{"formula": "monoclinic Al3In2ScN6", "sg": "Cm", "xc": "PET-OMat-S (machine-learned potential)", "bulk modulus K [GPa]": 153}
{"formula": "cubic SrF2", "sg": "Fm-3m", "case": "(311) surface, 8.8 Å film", "xc": "PET-MAD-S 1.6 (machine-learned potential)", "E_surf [J/m2]": 1.06, "lab value": "SrF2 (fluorite, Fm-3m): surface energy = 0.42 J/m² (controlled cleavage)"}
{"formula": "monoclinic SeS5", "sg": "C2", "xc": "PBE+D3(BJ)", "G_VRH [GPa]": 9.58, "isotropic Young's modulus in the Voigt–Reuss–Hill (VRH) scheme [GPa]": 24.14, "ν (Hill average)": 0.260}
{"formula": "tetragonal HfZrGeTiO8", "sg": "I-4", "xc": "HSE", "computed largest energy gap near the Fermi level [eV]": 4.930, "computed energy gap between occupied and unoccupied states [eV]": 4.930}
{"formula": "orthorhombic AlGaNAs", "sg": "Pmc2_1", "xc": "SevenNet-l3i5 (machine-learned potential)", "remark": "doubtful: it relaxed to a cell whose proportions differ from the given one's by over 8%", "bulk modulus K [GPa]": 85}
{"formula": "Ga3AlO6", "sg": "R3", "case": "Si substituting for Al, 1 in 4", "xc": "GGA-PBE", "unit-cell edge length a [angstrom]": 5.020, "lattice parameter c [angstrom]": 13.54, "mean dopant–neighbour distance over the 6 closest atoms [angstrom]": 1.843, "relative change in volume per atom [%]": 1.023}
{"formula": "WReO6", "sg": "P4/mmm", "case": "Nb substituting for W, 1 in 4", "xc": "GGA-PBEsol", "remark": "doubtful", "ΔE_sub [eV]": -0.76}
{"formula": "half-Heusler NiHfSi(110) surface", "case": "d_slab = 8.1 Å", "xc": "RPBE", "electron affinity χ [eV]": 3.70}
{"formula": "Hf2RuNi", "sg": "Fm-3m", "xc": "GGA-PBE", "C33 [GPa]": 217.1}
{"formula": "Al5PAs3Sb", "sg": "Imm2", "xc": "GGA-PBE", "average volume per atom [A^3/atom]": 24.2}
{"formula": "hcp Cu", "sg": "P63/mmc", "case": "(0001) surface, 4.1 Å film", "xc": "revPBE", "WF [eV]": 4.60, "lab value": "Cu (Fm-3m): work function = 4.5 eV (approximate value)"}
{"formula": "MgHg3Ge2Se8", "sg": "C2", "xc": "GGA-PBE", "average volume per atom [A^3/atom]": 27.9}
{"formula": "Li2TaNbO6", "sg": "R3", "case": "neutral Li interstitial, 40-atom cell", "xc": "DFT-LDA", "computed largest energy gap near the Fermi level [eV]": 3.168, "computed energy gap between occupied and unoccupied states [eV]": 0.000}
{"formula": "GaIn2Se3", "case": "nanosheet", "xc": "PBE0@PBE", "remark": "doubtful", "ionisation energy [eV]": 6.66}
{"formula": "orthorhombic Ta2TiNiO8", "sg": "Imm2", "case": "Hf_Ta (site 2 of 2), 1 of 6 replaced", "xc": "GGA-PBE", "unit-cell edge length a [angstrom]": 6.691, "b-axis lattice constant [angstrom]": 6.717, "lattice parameter c [angstrom]": 6.070, "mean dopant–neighbour distance over the 6 closest atoms [angstrom]": 2.083, "relative change in volume per atom [%]": 0.239}
{"formula": "orthorhombic Ti2ZrSr3O9", "sg": "Cmmm", "xc": "DFT-LDA", "enthalpy of formation [eV atom⁻¹]": -3.60}
{"formula": "monoclinic PbSnSi4Ge6", "sg": "Pm", "case": "V_Ge^{0} (site 6 of 6), 24-atom simulation cell, with respect to the elemental phases", "xc": "r²SCAN", "remark": "doubtful: it includes the strain energy of another functional's geometry", "formation energy E_f [eV]": 2.73}
{"formula": "CoAl2", "sg": "P-3m1", "xc": "MEAM (force field)", "remark": "doubtful: it relaxed to a cell whose proportions differ from the given one's by over 8%", "G_VRH [GPa]": 58.67, "isotropic Young's modulus in the Voigt–Reuss–Hill (VRH) scheme [GPa]": 151.8, "C11 [GPa]": 227.6, "C12 [GPa]": 115.3, "C13 [GPa]": 87.85, "C33 [GPa]": 130.1}
{"formula": "cubic InN", "sg": "F-43m", "xc": "GGA-PBE", "remark": "doubtful", "G_VRH [GPa]": 48.18, "isotropic Young's modulus in the Voigt–Reuss–Hill (VRH) scheme [GPa]": 127.6, "C11 [GPa]": 154.7, "C12 [GPa]": 103.7, "C44 [GPa]": 73.64, "ν (Hill average)": 0.324}
{"formula": "rhombohedral AlGaO3(11-20) surface", "sg": "R-3", "case": "d_slab = 4.9 Å", "xc": "GGA-PBE", "ionisation energy [eV]": 6.75}
{"formula": "TaNbN", "sg": "P4/nmm", "case": "O substituting for N, 1 in 8", "xc": "MACE-MPA-0 (machine-learned potential)", "ΔE_sub [eV]": -1.01}
{"formula": "In2GaAs3", "sg": "Cc", "xc": "HSEsol", "computed min. direct gap [eV]": 0.600}
{"formula": "hexagonal Al5BN6", "sg": "P-62m", "xc": "rVV10", "remark": "doubtful: the cell and its end members may not have kept one structure", "energy relative to the composition-weighted average of BN and AlN in their P-6m2 forms [meV/atom]": 123.1}
{"formula": "monoclinic ordered GeS0.5Se0.5", "sg": "P2_1/m", "case": "nanosheet, thickness of 4 layers", "xc": "rev-vdW-DF2", "ionisation energy [eV]": 4.89, "lab value": "GeS0.5Se0.5 (alloy, Pnma): ionisation energy = 5.6 eV (XPS)"}
{"formula": "monoclinic Au5Pt", "sg": "C2/m", "xc": "LDA (VWN)", "DOS near EF (about ±0.2 eV) [states/eV per atom]": 0.350}
{"formula": "r-BN", "sg": "R3m", "xc": "r²SCAN+rVV10", "orientationally averaged effective hole mass (harmonic average) [m₀]": 0.926}
{"formula": "orthorhombic Nb2TaN3(010) surface", "sg": "Amm2", "case": "d_slab = 7.4 Å", "xc": "rev-vdW-DF2", "remark": "doubtful: it includes the strain energy of another functional's geometry", "E_surf [J/m2]": 3.39}
{"formula": "monoclinic Sn3Si2GeO12", "sg": "P2", "xc": "r²SCAN", "remark": "doubtful: the cell and its end members may not have kept one structure", "energy relative to the composition-weighted average of SnSiO4 and SnGeO4 in their P2 forms [meV/atom]": 2.744}
{"formula": "α-Ta2C(10-10) surface", "case": "d_slab = 13.5 Å", "xc": "GGA-PBEsol", "computed bandgap energy [eV]": 0.00, "lab value": "bulk Ta2C (P-3m1): band gap = 0 eV (a metal, no gap)"}
{"formula": "δ-HfN(110) surface", "case": "d_slab = 14.5 Å", "xc": "DFT-LDA", "computed bandgap energy [eV]": 0.00, "lab value": "bulk HfN (Fm-3m): band gap = 0 eV (a metal, no gap)"}
{"formula": "tetragonal Ni2Pt3Co(110) surface", "sg": "P4/mmm", "case": "d_slab = 5.7 Å", "xc": "DFT-LDA", "remark": "doubtful: it includes the strain energy of another functional's geometry", "E_surf [J/m2]": 2.94}
{"formula": "galena (PbS)", "sg": "Fm-3m", "xc": "LAK", "average volume per atom [A^3/atom]": 28.4, "lab value": "volume = 26.06 Å³/atom (250 K, diffraction)"}